First-principles data

Crystal, Symmetry, System, Method, Remark, Result, measured
PbB2SnO6, "R-3, #148", -, PBE, -, electron effective mass m* 0.52 m₀, -
Ti4AlN3 MAX phase, -, biaxially strained by -0.8% in the (0001) plane, PBEsol, -, V/N 11 Å3/atom, unstrained Ti4AlN3 (P63/mmc): volume = 11.33 Å³/atom (diffraction)
Pb6OTe5, "C2/m, #12", -, PBE, -, V/N 33 Å3/atom, -
Ga, "Cmce, #64", -, LDA, -, lowest zone-center optical phonon frequency (negative if imaginary) 60.18 cm⁻¹, -
NbCl5, "P21/c, #14", -, PBE+D3(BJ), -, mass density 2.525 g cm⁻³; average nearest-neighbour interatomic distance 2.293 Å; conventional unit-cell parameter β 118.0 deg, "NbCl5 (monoclinic, C2/m): density = 2.78 g/cm³ (single crystal)"
Mg5Hg, "P2/m, #10", -, PBE, -, V/N 22 Å3/atom, -
V2Se5, I4/mmm, -, PET-OMat-S (machine-learned potential), -, enthalpy of formation -0.2 eV atom⁻¹, -
Si5C4Ge, P3m1, at 16 GPa, PBEsol, doubtful: the cell's symmetry or starting geometry may have kept it from a lower structure, volume change -11.85 %, -
ScInYGaN4, "P2/m, #10", -, GLLB-SC, -, mh* (harmonic average over directions) 0.587 m₀, -
ZrTiS3Se, P3m1, -, r²SCAN+rVV10, doubtful: it includes the strain energy of another functional's geometry, enthalpy of formation -1.6 eV atom⁻¹, -
Al3PAs2, P3m1, -, PBEsol, -, mh* (harmonic average over directions) 0.268 m₀; isotropic shear modulus μ (Hill approximation) 41.43 GPa; VRH Young's modulus 105.3 GPa; elastic constant C11 140.2 GPa; elastic constant C12 49.50 GPa, -
MoSTe, "P-3m1, #164", -, HSE06, -, calculated bandgap 0.4 eV, -
Sr3MnAlO6, "C2/c, #15", -, PBE+U, -, V/N 14 Å3/atom, -
PbVO3, "P4mm, #99", -, MACE-MPA-0 (machine-learned potential), -, lowest zone-center optical phonon frequency (negative if imaginary) 107.6 cm⁻¹, -
rutile MoO2, "P42/mnm, #136", -, PBEsol, doubtful, DOS within ~0.2 eV of EF 0.437 states/eV per atom; spin polarization ratio near the Fermi energy 40.69 %, -
ordered W0.5Mo0.5O3, "P21/m, #11", -, rev-vdW-DF2, -, minimum first-shell distance around O 1.683 Å; longest O bond length in the first coordination shell 2.033 Å, -
MnP-type FeAs, "Pnma, #62", -, LDA, doubtful, DOS within ~0.2 eV of EF 0.484 states/eV per atom, -
YLuSi2O7, C2, -, PBE, -, avg. NN distance at the Y site (6 neighbors) 2.283 Å, -
ordered Cu3Al0.5Ga0.5, "Pmm2, #25", -, PET-OMAD-S (machine-learned potential), -, lowest zone-center optical phonon frequency (negative if imaginary) 107.8 cm⁻¹, -
Al2NP, "R3m, #160", +0.8% [1-100] uniaxial strain, PET-OMat-S (machine-learned potential), -, lowest zone-center optical phonon frequency (negative if imaginary) 151.6 cm⁻¹, -
CuAuSn8, C222, -, PET-OMat-S (machine-learned potential), -, compression modulus 47 GPa, -
ordered W0.5Mo0.5N, "P3m1, #156", -, SevenNet-0 (machine-learned potential), -, isotropic shear modulus μ (Hill approximation) 32.01 GPa; VRH Young's modulus 92.53 GPa; elastic constant C11 333.5 GPa; elastic constant C12 222.7 GPa; elastic constant C13 225.6 GPa; elastic constant C33 625.0 GPa, -
HgO, "P3221, #154", -0.75% [1-100] uniaxial strain, r²SCAN+D3(BJ)-ATM, without LO-TO splitting, highest phonon wavenumber at q = 0 (without LO–TO splitting) 595 cm⁻¹, -
Fe2SbTe, P-6m2, +1.6% uniaxial strain along [0001], PBEsol, -, average transverse strain -0.513 %, -